Calculated properties

* tetragonal Pb2InTaO6 (lead indium tantalum oxide) (P4/mmm): HSE06@PBE computed min. direct gap 3.639 eV
* HfSnSe2Te2, 2D sheet, -3% biaxial strain in its plane: DFT-r2SCAN density of electronic states g(E) within roughly 0.2 eV on either side of the Fermi level 0.232 states/eV per atom
* hcp Mo: spline MEAM (force field) V/N 15.3 Å³/atom [experiment: Mo (Im-3m): volume = 15.57 Å³/atom (diffraction)]
* tetragonal AuBiZr2O6 (gold bismuth zirconium oxide) (P4/mmm), at 6 GPa: DFT-PBEsol relative change in volume ΔV/V_0 -3.313 %
* monoclinic Mo4S5Se3 (Pm), -1.6% biaxial strain in the (001) plane: GFN1-xTB (tight binding) (remark: doubtful: it relaxed to a cell whose proportions differ from the given one's by over 8%) V/N 18.2 Å³/atom
* ErTaO4 (I-4m2): MACE-MPA-0 (machine-learned potential) shear modulus (VRH average) 49.20 GPa, aggregate Young's modulus Y (VRH) 134.4 GPa, elastic stiffness constant C11 310.4 GPa, elastic stiffness constant C12 97.28 GPa, elastic stiffness constant C13 124.2 GPa, elastic stiffness constant C33 210.3 GPa
* cubic CsTlF3 (cesium thallium fluoride) (Pm-3m): DFT-PBE incompressibility 42 GPa
* monoclinic PtPdF8 (platinum palladium fluoride) (C2), +1% uniaxial strain along [100], other dimensions held: DFT-PBE mean distance to the closest neighbouring atom 1.930 Å, min. Pt–1NN distance 1.891 Å, largest Pt–ligand distance in the first coordination shell 2.045 Å
* orthorhombic SnHfSi2O8 (Imm2): DFT-r2SCAN computed VBM–CBM gap 3.73 eV
* tetragonal MgIn2Si2 (magnesium indium silicide) (P4mm): PET-OMat-S (machine-learned potential) frequency of the lowest Γ-point optical mode (negative values denote imaginary frequencies) -28.10 cm⁻¹
* trigonal K2PdC2 (potassium palladium carbide) (P-3m1): DFT-PBEsol (remark: without LO-TO splitting) ω_max(Γ) 1849 cm⁻¹ [experiment: highest zone-centre phonon = 1850 cm⁻¹ (powder, Raman)]
* tetragonal Na2La2Si3O10 (I4/mmm): DFT-PBE direction-averaged hole mass m_h (harmonic mean) 1.287 m_e
* B1 ScN: DFT (LDA) V/N 10.9 Å³/atom [experiment: volume = 10.94 Å³/atom (diffraction)]
* trigonal Au2ScGaS4 (gold scandium gallium sulfide) (P-3m1): DFT-PBEsol (remark: doubtful: it includes the strain energy of another functional's geometry) heat of formation -0.80 eV/atom
* rhombohedral Co3PdGeSi3 (R3): PBE+rVV10L (remark: doubtful: it includes the strain energy of another functional's geometry) heat of formation -0.43 eV/atom
* NaNO2 (Imm2): DFT-PBEsol V/N 13.3 Å³/atom [experiment: volume = 13.92 Å³/atom (diffraction)]